{"formula": "molybdenum disulfide", "case": "freestanding sheet", "xc": "hybrid DFT (HSE06)", "ionization potential [eV]": 6.40}
{"formula": "monoclinic MgSc₆HfO₁₂", "sg": "C2", "case": "(001) plane strained biaxially by -1.5%, remaining dimensions unchanged", "xc": "DFT (PBE)", "CBM effective mass [m₀]": 0.70}
{"formula": "trigonal HfSiC₂", "sg": "P3m1", "xc": "SevenNet-0 (machine-learned potential)", "G_Hill [GPa]": 61.11, "Young's modulus (Voigt–Reuss–Hill average) [GPa]": 166.5, "C11 [GPa]": 305.4, "C12 [GPa]": 135.8, "C13 [GPa]": 146.3, "C33 [GPa]": 358.2}
{"formula": "monoclinic Co₃Sn₃Si", "sg": "Cm", "case": "(001) plane strained biaxially by +2%", "xc": "DFT (r2SCAN)", "volume [Å³/atom]": 16.8}
{"formula": "L12 Fe₃Ni", "sg": "Pm3̄m", "xc": "DFT (PBE)", "volume [Å³/atom]": 11.6}
{"formula": "orthorhombic Ca₃In₂Bi₄", "sg": "Pnnm", "xc": "SevenNet-0 (machine-learned potential)", "lowest Γ-point phonon frequency excluding acoustic modes (imaginary reported as negative) [cm-1]": 14.92}
{"formula": "Sn5Si3", "sg": "P3m1", "case": "+1.5% biaxial strain in the (0001) plane, other dimensions held", "xc": "GFN1-xTB (tight binding)", "total energy per atom referenced to zero strain [meV per atom]": 5.067, "mean in-plane stress σ∥ (positive = tensile) [GPa]": 1.872}
{"formula": "tetragonal Pb₃ZrSn₂O₉", "sg": "P4/mmm", "case": "same cell size and shape as Pb₃ZrTi₂O₉", "xc": "DFT (r2SCAN)", "CBM effective mass [m₀]": 0.30}
{"formula": "ilmenite magnesium metastannate", "xc": "DFT (r2SCAN)", "volume [Å³/atom]": 11.3}
{"formula": "CdI2-type hafnium diselenide", "case": "shear strain of +1.2% between the [112̄0] and [0001] directions", "xc": "MACE-MPA-0+D3(BJ) (machine-learned potential)", "remark": "without LO-TO splitting", "ω_max(Γ) [cm-1]": 212}
{"formula": "orthorhombic ordered Ta₀.₂₅Nb₀.₇₅O₂", "sg": "Pmmm", "case": "(001) plane strained biaxially by +1%", "xc": "DFT (PBEsol)", "computed bandgap [eV]": 0.00}
{"formula": "WTeSe", "case": "freestanding sheet", "xc": "DFT (PBE)", "remark": "without LO-TO splitting", "ω_max(Γ) [cm-1]": 272}
{"formula": "orthorhombic ordered Pb₂Si₀.₅Ge₂.₅", "sg": "Imm2", "xc": "DFT (r2SCAN)", "volume [Å³/atom]": 29.6}
{"formula": "β-tridymite SiO2", "sg": "P63/mmc", "case": "+1.6% biaxial strain in the (10-10) plane", "xc": "DFT (r2SCAN)", "volume [Å³/atom]": 17.2, "measured": "unstrained SiO2 (P63/mmc): volume 15.23 Å³/atom (diffraction)"}
{"formula": "cubic CsKAgAuCl₆", "sg": "F4̄3m", "xc": "DFT (PBE)", "D(E) averaged from about 0.2 eV below to about 0.2 eV above EF [states/eV per atom]": 0.248}
{"formula": "SrLaMn3O7", "sg": "P21", "xc": "DFT (r2SCAN)", "magnetization M [μ_B/atom]": 0.33}
{"formula": "rhombohedral ordered NbSTe₀.₅Se₀.₅", "sg": "R3m", "case": "(0001) plane strained biaxially by -1.5%", "xc": "PBE+D3(BJ)", "computed bandgap [eV]": 0.00}
{"formula": "HfZrTiN3", "sg": "P3m1", "case": "+1.6% biaxial strain in the (0001) plane", "xc": "DFT (PBEsol)", "volume [Å³/atom]": 11.1}
{"formula": "ZrTi3Si3Ge", "sg": "Pm", "case": "+2.4% biaxial strain in the (001) plane, other dimensions held", "xc": "DFT (PBEsol)", "D(E) averaged from about 0.2 eV below to about 0.2 eV above EF [states/eV per atom]": 0.312, "total energy per atom referenced to zero strain [meV per atom]": 18.62, "mean in-plane stress σ∥ (positive = tensile) [GPa]": 7.722}
{"formula": "monoclinic ordered Sn₀.₅Si₀.₅O₂", "sg": "P2", "xc": "DFT (r2SCAN)", "CBM effective mass [m₀]": 0.48}
{"formula": "cubic CePdBi", "sg": "F4̄3m", "xc": "DFT (PBE)", "theoretical density [g/cc]": 9.338, "average nearest-neighbor distance [Å]": 2.974, "a [Å]": 6.868, "average of the 4 shortest interatomic distances from the Ce site [Å]": 2.974, "measured": "a = 6.818 Å (powder, X-ray diffraction)"}
{"formula": "rhombohedral Al₄Ta₃C₆", "sg": "R3̄m", "xc": "DFT (PBE)", "D(E) averaged from about 0.4 eV below to about 0.4 eV above EF [states/eV per atom]": 0.217}
{"formula": "orthorhombic Mg₂Pb₃S₄Se", "sg": "Imm2", "xc": "DFT (PBEsol)", "CBM effective mass [m₀]": 0.26}
{"formula": "tetragonal Al₂Cu", "sg": "I4/mmm", "case": "external pressure of 6 GPa", "xc": "DFT (PBEsol)", "volume [Å³/atom]": 13.6, "measured": "Al2Cu (I4/mcm) at ambient pressure: volume 14.96 Å³/atom (diffraction)"}
{"formula": "Bi₂SSeTe", "case": "freestanding sheet, ε_biax = +1.5% in plane", "xc": "PBE+D3(BJ)", "lowest Γ-point phonon frequency excluding acoustic modes (imaginary reported as negative) [cm-1]": 41.95}
{"formula": "monoclinic Ni₃PdSi₄", "sg": "Pm", "case": "+2.4% [010] uniaxial strain", "xc": "MACE-MPA-0 (machine-learned potential)", "volume [Å³/atom]": 12.8}
{"formula": "monoclinic ordered Y₃Sc₀.₅In₀.₅N₄", "sg": "C2/m", "xc": "SevenNet-l3i5+D3(BJ) (machine-learned potential)", "lowest Γ-point phonon frequency excluding acoustic modes (imaginary reported as negative) [cm-1]": 97.78}
{"formula": "trigonal InGa₂Bi₃", "sg": "P3m1", "case": "external pressure of 1.5 GPa", "xc": "DFT (PBE)", "D(E) averaged from about 0.2 eV below to about 0.2 eV above EF [states/eV per atom]": 0.115}
{"formula": "orthorhombic strontium stannate", "sg": "Imma", "xc": "DFT (r2SCAN)", "volume [Å³/atom]": 13.3, "measured": "SrSnO3 (Pnma): volume 13.13 Å³/atom (diffraction)"}
{"formula": "FeS", "case": "sheet", "xc": "SevenNet-0 (machine-learned potential)", "remark": "without LO-TO splitting", "ω_max(Γ) [cm-1]": 395}
{"formula": "rutile cobalt(II) fluoride", "xc": "PBE+U", "highest spin magnetic moment among all atomic sites [μB]": 2.785, "measured": "ordered moment 2.57 μB (for Co, at a low temperature)"}
{"formula": "SnZnO2", "sg": "P4mm", "xc": "PBE+D3(BJ)", "remark": "doubtful", "CBM effective mass [m₀]": 0.32}